- RuSrNO2 (P4/mmm, #123): GGA-PBEsol density of states within about 0.2 eV of the Fermi energy 0.669 states/eV per atom, spin polarization near EF -10.26 %, largest atomic spin magnetic moment 0.293 μB
- TiHfSr2O6 (I4/m, #87): GGA-PBE (remark: doubtful: it includes the strain energy of another functional's geometry) formation energy per atom -3.20 eV/atom
- PbS, freestanding sheet: r²SCAN directionally averaged hole effective mass (harmonic mean) 0.196 m_0
- MoTaS4 (P-3m1, #164): r2SCAN+D3(BJ) formation energy per atom -1.14 eV/atom
- In2AlGaAsSb3 (Amm2): LDA atomic volume 29.5 A^3/atom
- Pt3In2 (P63/mmc), -1.5% uniaxial strain along [0001]: rev-vdW-DF2 (remark: doubtful) density of states within about 0.4 eV of the Fermi energy 0.200 states/eV per atom
- TiSi2O6 (C222, #21): HSE06 calculated direct band gap 6.047 eV
- ZnHgSTe (Pmm2, #25), biaxially strained by +1.6% in the (001) plane: Stillinger-Weber (force field) min. optical phonon freq. at Γ (imag. as negative) 84.07 1/cm
- Pb3S2Te (Cmcm, #63): LDA energy relative to the I4/mmm ordering -4.865 meV/atom
- In2Sc3Y2N7 (R3m, #160): PET-OMat-S+D3(BJ) (machine-learned potential) min. optical phonon freq. at Γ (imag. as negative) 63.30 1/cm
- SnNbPb2O6 (P4/mmm, #123): LDA formation energy per atom -1.99 eV/atom
- CuP2 (P2_1/c, #14): GGA-PBE (remark: doubtful) directionally averaged hole effective mass (harmonic mean) 0.412 m_0
- SiGe (Imm2, #44), biaxially strained by +1% in the (010) plane: HSE06 calculated direct band gap 1.052 eV
- HfV3O8 (C2/m): GGA-PBE (remark: doubtful: it includes the strain energy of another functional's geometry) formation energy per atom -2.60 eV/atom
- GeSn5O6 (P4mm, #99): rev-vdW-DF2 formation energy per atom -1.41 eV/atom
- HfSi3C2Ge2 (P3m1): GGA-PBE atomic volume 15.0 A^3/atom
- anticotunnite Na2S: GGA-PBE ΔE relative to Fm-3m 39.87 meV/atom
- NiRhMnGe (F-43m, #216), at the lattice parameters of MnRhNiSn: RPBE density of states within about 0.2 eV of the Fermi energy 0.934 states/eV per atom, average electron speed at the Fermi level 3.188 10⁵ m/s, spin polarization near EF -37.09 %, largest atomic spin magnetic moment 4.007 μB
- PbSnO3 (Pm-3m), on the lattice of BaSnO3: GW (G₀W₀@PBE) calculated direct band gap 2.527 eV; vs experiment: unstrained PbSnO3 (Fd-3m): band gap = 2.8 eV (powder, UV-vis diffuse reflectance)
- WHfO5 (Pm, #6): PET-OMat-S (machine-learned potential) Hill-averaged shear modulus GH 61.90 GPa, modulus of elasticity (Hill average) 158.5 GPa
- Ir2ThSi2 (P4/nmm, #129), biaxially strained by +1.5% in the (001) plane: rev-vdW-DF2 density of states within about 0.2 eV of the Fermi energy 0.510 states/eV per atom
- rocksalt NbC, biaxially strained by +1.6% in the (001) plane: PET-MAD-S 1.6 (machine-learned potential) ΔE vs. the undeformed cell 9.350 meV/atom, ⟨σ∥⟩ (tension positive) 8.421 GPa
- Eu3Tl4Si6 (P-3m1): PBE+U atomic volume 26.0 A^3/atom
- Sr5Sb3O12 (P-1, #2), ε_[010] = -0.8%, uniaxial: MACE-MPA-0 (machine-learned potential) atomic volume 14.7 A^3/atom